crystal  symmetry  system  theory  remark  result  lab value
PZT 50/50 (Pb₂ZrTiO₆)  Fm-3m  -  SevenNet-l3i5 (machine-learned potential)  without LO-TO splitting  highest optical phonon frequency at Γ 800 1/cm  -
SnPSe₃  P2₁/c  uniaxially strained by -1% along [100]  GGA-PBE  -  unit-cell edge length a 6.885 angstrom; unit-cell parameter b 7.881 angstrom; lattice constant c 12.04 angstrom; D_calc 4.741 g cm⁻³; average distance from each atom to its closest neighbor 2.353 angstrom; distance from phosphorus to the closest atom in its first coordination shell 2.203 angstrom  SnPSe3 (P21/c): a = 6.808, b = 7.682, c = 11.667 Å (single crystal, 293 K, single-crystal X-ray diffraction, on the paper's own axes); unstrained SnPSe3 (P21/c): density 5.056 g/cm³ (single crystal, calculated from X-ray cell)